* PdPtSi<sub>2</sub> (Pmn2<sub>1</sub>, No. 31): PBEsol average volume per atom 15 A^3/atom
* B<sub>2</sub>PN (P-4m2, No. 115), (001) in-plane biaxial strain of -2.4%: PBEsol (remark: without LO-TO splitting) highest-frequency Γ mode without LO–TO splitting 937 1/cm
* ZnMgSe<sub>2</sub> (R3m, No. 160): PBEsol conduction-band effective mass 0.13 m₀
* Li4TaBiNb2O12 (R3), -1.5% uniaxial strain along [0001]: PBEsol calculated bandgap energy 2.1 eV
* Pt<sub>4</sub>GeSi<sub>3</sub> (Pm, No. 6), (100) in-plane biaxial strain of +1.2%: LDA density of states N(E) averaged over approximately E<sub>F</sub> ± 0.2 eV 0.260 states/eV per atom
* NiTiGeSi (Pmn2<sub>1</sub>, No. 31): PET-OMat-S (machine-learned potential) VRH shear modulus G 47.73 GPa, Young's modulus (Voigt–Reuss–Hill average) 127.8 GPa
* Zn<sub>2</sub>SeTe (Pm, No. 6), -2.25% biaxial strain in (001), no Poisson relaxation: Stillinger-Weber (force field) strain energy per atom 15.44 meV/atom, average in-plane stress (tensile positive) -4.543 GPa
* Ta<sub>2</sub>SrNa<sub>2</sub>Te<sub>7</sub> (I4/mmm, No. 139): SevenNet-l3i5 (machine-learned potential) average volume per atom 35 A^3/atom
* AlBP2 (P-4m2): r2SCAN average volume per atom 16 A^3/atom
* Ti<sub>2</sub>PbCaO<sub>6</sub> (P4mm, No. 99): r2SCAN enthalpy of formation -3.0 eV/atom
* La<sub>2</sub>KRbS<sub>4</sub> (C2/m, No. 12): PBE calculated bandgap energy 2.7 eV
* ZnN<sub>2</sub>H<sub>4</sub>Se (P2<sub>1</sub>, No. 4): PBEsol mean Se-site bond distance (CN = 6) 2.514 Å
* L12 Pd<sub>3</sub>Ti: optB88-vdW average volume per atom 15 A^3/atom; vs experiment: volume 13.94 Å³/atom (diffraction)
* Al<sub>3</sub>GaEu<sub>2</sub> (R-3m, No. 166): SCAN maximum site-projected spin moment 6.634 Bohr magnetons
* molybdenum(IV) selenide (MoSe<sub>2</sub>), two-dimensional crystal, uniaxially strained in-plane by +2.4%, normal to a shortest lattice vector: rSCAN electron affinity (EA) 4.2 eV
* Janus SnSSe (P3m1, No. 156), (0001) in-plane biaxial strain of +1%: GW (G0W0 from PBE) calculated bandgap energy 1.2 eV; vs experiment: SnSSe (alloy, P-3m1): band gap 1.59 eV (nanostructure, diffuse reflectance)
* Ga<sub>4</sub>P<sub>3</sub>As (Cm, No. 8): SCAN directional harmonic mean hole mass ⟨1/m<sub>h</sub>*⟩⁻¹ 0.183 m₀
* AlPbAsSe (P4/mmm, No. 123): PBEsol density of states N(E) averaged over approximately E<sub>F</sub> ± 0.2 eV 0.228 states/eV per atom, mean carrier speed at the Fermi energy 10.07 10⁵ m/s
* NbTi<sub>2</sub>ZrO<sub>8</sub> (P-1, No. 2): SevenNet-0 (machine-learned potential) compression modulus 196 GPa
* Mg<sub>4</sub>Cl<sub>5</sub>F<sub>3</sub> (P-43m, No. 215): r2SCAN calculated minimum direct band gap 4.286 eV
* In<sub>2</sub>BSb<sub>3</sub> (P-3m1, No. 164), (11-20) in-plane biaxial strain of +1%: PBEsol (remark: doubtful) strain energy per atom 1.469 meV/atom
* tellurium(II) bromide (TeBr<sub>2</sub>) (P4<sub>2</sub>/mnm, No. 136): r²SCAN+D3(BJ) average volume per atom 42 A^3/atom
* MgSnS2 (P4/mmm): PBEsol density of states N(E) averaged over approximately E<sub>F</sub> ± 0.2 eV 0.059 states/eV per atom, VRH shear modulus G 37.27 GPa, Young's modulus (Voigt–Reuss–Hill average) 93.74 GPa, elastic stiffness constant C<sub>11</sub> 111.1 GPa, elastic stiffness constant C<sub>12</sub> 64.26 GPa, elastic stiffness constant C<sub>13</sub> 19.24 GPa
* MoSeTe (P-6m2, No. 187): PBE+D3(BJ) compression modulus 53 GPa